First-principles data

fluorite-type SrBr2 by r2SCAN+D3(BJ) → lowest zone-centre optic mode frequency (negative when imaginary) 109.8 1/cm
Sn2Si2CGe3 (Amm2) by LDA → lowest zone-centre optic mode frequency (negative when imaginary) 48.43 1/cm
BSeF (R3m) by PET-MAD-S 1.6+D3(BJ) (machine-learned potential) → lowest zone-centre optic mode frequency (negative when imaginary) 209.6 1/cm, orientation-averaged phonon thermal conductivity at 300 K 18.78 W m⁻¹ K⁻¹, basal-plane (⊥ c) lattice thermal conductivity at T = 300 K 27.31 W m⁻¹ K⁻¹, lattice thermal conductivity κL along c at 300 K 1.729 W m⁻¹ K⁻¹, orientation-averaged phonon thermal conductivity at 300 K for isotopically pure material 19.57 W m⁻¹ K⁻¹
YNiAgZn (R3m) by r²SCAN → lowest zone-centre optic mode frequency (negative when imaginary) 95.41 1/cm
ScAl4As5 (I-4) by GGA-PBEsol → lowest zone-centre optic mode frequency (negative when imaginary) 86.94 1/cm
CuAgGeS2Te (Cm) by PET-MAD-S 1.6 (machine-learned potential) → lowest zone-centre optic mode frequency (negative when imaginary) 38.60 1/cm
Mo2SnP (Pmn21) by GGA-PBEsol → lowest zone-centre optic mode frequency (negative when imaginary) 73.40 1/cm
CdHgSe2 (Cm), +1.5% (001) biaxial strain, out-of-plane dimension fixed by GGA-PBEsol → lowest zone-centre optic mode frequency (negative when imaginary) 23.99 1/cm
Ir2RhZn (Pmm2) by GGA-PBEsol → lowest zone-centre optic mode frequency (negative when imaginary) 121.1 1/cm, electron-phonon coupling parameter 0.335, mean free path of electrons at 300 K 5.931 nm
Sb2SnSe5 (P1) by r2SCAN+D3(BJ) → lowest zone-centre optic mode frequency (negative when imaginary) 36.41 1/cm
Mg2ZnO3 (P-3m1) by r²SCAN → lowest zone-centre optic mode frequency (negative when imaginary) 142.4 1/cm, basal-plane (⊥ c) lattice thermal conductivity at T = 300 K 14.25 W m⁻¹ K⁻¹, orientation-averaged phonon thermal conductivity at 300 K for isotopically pure material 13.02 W m⁻¹ K⁻¹
NiPdAg2O4 (P2/m) by r²SCAN → lowest zone-centre optic mode frequency (negative when imaginary) 29.31 1/cm
CdZn3O4 (R3m), under biaxial strain of -2.4% in the (11-20) plane by SevenNet-l3i5 (machine-learned potential) → lowest zone-centre optic mode frequency (negative when imaginary) 41.25 1/cm
AuPbAs (P3m1), at the lattice parameters of AuSbAs by r²SCAN → lowest zone-centre optic mode frequency (negative when imaginary) 82.57 1/cm
MgPb2S2Se (I4/mmm) by PET-OMAD-S (machine-learned potential) → lowest zone-centre optic mode frequency (negative when imaginary) 33.20 1/cm
Ti4V (I4/m) by GGA-PBEsol → lowest zone-centre optic mode frequency (negative when imaginary) -49.47 1/cm
MgCd3S4 (P-43m), under biaxial strain of -1.6% in the (001) plane by GGA-PBEsol → lowest zone-centre optic mode frequency (negative when imaginary) 51.26 1/cm
Zn2ZrO4 (Fd-3m) by r²SCAN → lowest zone-centre optic mode frequency (negative when imaginary) 113.5 1/cm, orientation-averaged phonon thermal conductivity at 300 K 7.455 W m⁻¹ K⁻¹, orientation-averaged phonon thermal conductivity at 300 K for isotopically pure material 7.519 W m⁻¹ K⁻¹
Sn5C (P3m1) by HSE06 → lowest zone-centre optic mode frequency (negative when imaginary) 33.26 1/cm
InGa5Bi6 (P3m1), -1% biaxial strain in the (0001) plane by PET-OMAD-S (machine-learned potential) → lowest zone-centre optic mode frequency (negative when imaginary) 16.73 1/cm
Hf2Zr3Ga (P4/mmm) by GGA-PBEsol → lowest zone-centre optic mode frequency (negative when imaginary) 57.85 1/cm, basal-plane ρe-ph at 300 K 43.24 uOhm cm, phonon-limited resistivity along the c axis at 300 K 74.08 uOhm cm, electron-phonon coupling parameter 0.836, mean free path of electrons at 300 K 2.380 nm
MgCdSTe (P3m1), +0.5% [0001] uniaxial strain by PET-OMat-S+D3(BJ) (machine-learned potential) → lowest zone-centre optic mode frequency (negative when imaginary) 33.89 1/cm
ceria (CeO2) (Fm-3m), +0.75% [001] uniaxial strain by r²SCAN → lowest zone-centre optic mode frequency (negative when imaginary) 267.2 1/cm, orientation-averaged phonon thermal conductivity at 300 K 13.68 W m⁻¹ K⁻¹, basal-plane (⊥ c) lattice thermal conductivity at T = 300 K 13.65 W m⁻¹ K⁻¹, lattice thermal conductivity κL along c at 300 K 13.74 W m⁻¹ K⁻¹, orientation-averaged phonon thermal conductivity at 300 K for isotopically pure material 13.70 W m⁻¹ K⁻¹ [expt.: unstrained CeO2 (Fm-3m): thermal conductivity 10.8 W/(m K) (300 K), thermal conductivity 11.5 W/(m K) (ceramic, 310.9 K, bulk density 6.20 g/cm3), thermal conductivity 12.1 W/(m K) (ceramic, 99+% pure, density 7.0 g/cm3)]
SrW2O6 (C2/m), -1.5% (001) biaxial strain, out-of-plane dimension fixed by r²SCAN → lowest zone-centre optic mode frequency (negative when imaginary) 108.0 1/cm